Computed values

Ba3MgO8Ti2 (P-3m1) by r2SCANh => volume per atom 15.4 A^3/atom
GdNi9Si4 (I4/mcm) by r2SCAN => volume per atom 12.1 A^3/atom
ordered ZnIn0.5Ga0.5Te2 (Ama2) by r2SCAN+rVV10 => volume per atom 30.4 A^3/atom
CrMnP8 (P1) by r2SCAN+rVV10 => volume per atom 14.8 A^3/atom
Ru2MnSb (P4/mmm) by r2SCAN => volume per atom 15.1 A^3/atom
CoNi2Se3 (P63/mcm) by r2SCAN+rVV10 => volume per atom 15.7 A^3/atom
LiZnGaP2 (P-4m2) by r2SCAN+rVV10 => volume per atom 17.2 A^3/atom
CCl6F2Ti (P-1) by r2SCAN+rVV10 => volume per atom 22.9 A^3/atom
NbRhTi2 (P4/mmm) by r2SCAN => volume per atom 15.9 A^3/atom
Cl3KTi (Pnma) by r2SCAN => volume per atom 25.8 A^3/atom
AsLaNi (I41md), NSP calculation by PBE => volume per atom 20.8 A^3/atom
AlBNa2O4 (I-4) by r2SCAN => volume per atom 10.3 A^3/atom
BHf2Pt3Zr3 (P63/mcm) by r2SCAN+rVV10 => volume per atom 17.7 A^3/atom
Co2Pt8Be (P4/mmm) by r2SCAN => volume per atom 14.3 A^3/atom
Ba2PdWO6 (Fm-3m) by PBE => volume per atom 14.4 A^3/atom
BiCo2LaO6 (P4mm) by r2SCAN => volume per atom 13.0 A^3/atom
HgK2SnTe4 (I-42m) by HSE06 => volume per atom 35.5 A^3/atom
NiRh (P-6m2) by r2SCAN => volume per atom 12.5 A^3/atom
HfO4Sn (Cmmm) by HSE06 => volume per atom 12.3 A^3/atom
La2Fe13Si4 (C2/m) by PBE => volume per atom 13.8 A^3/atom
BaO6Pb2W (R3) by r2SCANh => volume per atom 16.1 A^3/atom
CaLu2Ag2S5 (Cm) by r2SCAN => volume per atom 21.4 A^3/atom
Cl6InMgY (P312) by r2SCANh => volume per atom 30.4 A^3/atom
Ge2Sb2Te5 (P3m1) by rev-vdW-DF2 => volume per atom 30.4 A^3/atom
orthorhombic CsH3Mg by r2SCAN => volume per atom 17.3 A^3/atom
BaBeHN (Pmc21) by PBE0 => volume per atom 15.9 A^3/atom
Ba2Mn2Sb2O (P63/mmc) by r2SCAN+rVV10 => volume per atom 27.1 A^3/atom; vs experiment: volume = 27.50 Å³/atom (diffraction)
Ba2O6SnW (R3) by r2SCANh => volume per atom 16.9 A^3/atom
HgKPb (P63/mmc) by r2SCAN => volume per atom 32.2 A^3/atom
CsInO2 (I-42d) by PBE => volume per atom 21.9 A^3/atom
S2Si (Pnma) by HSEsol => volume per atom 22.0 A^3/atom; vs experiment: S2Si (I-42d): volume = 21.34 Å³/atom (diffraction)
NdB6 (Pm-3m) by PBE => volume per atom 10.1 A^3/atom; vs experiment: volume = 10.05 Å³/atom (diffraction)